Calculated properties

Crystal & Case & Functional & Result & observed \\
\hline
hexagonal graphite (carbon) & -1% isotropic strain within the (0001) plane & rev-vdW-DF2 & volume per atom 8.5 Å^3/atom & unstrained C (P63/mmc): volume 8.82 Å³/atom (diffraction) \\
hexagonal niobium diboride & +1% [11-20] uniaxial strain & DFT (PBEsol) & c-axis length 3.276 angstrom; calculated density 6.929 g/cm^3; nearest-neighbor distance averaged over all atoms 1.998 angstrom; distance from niobium to the closest atom in its first coordination shell 2.423 angstrom; distance from niobium to the furthest atom in its first coordination sphere 2.434 angstrom; mean transverse strain ε_trans -0.223 % & unstrained NbB2 (ε, hexagonal, P6/mmm): a = 3.089, c = 3.303 Å, density 7 g/cm³ (theoretical density) \\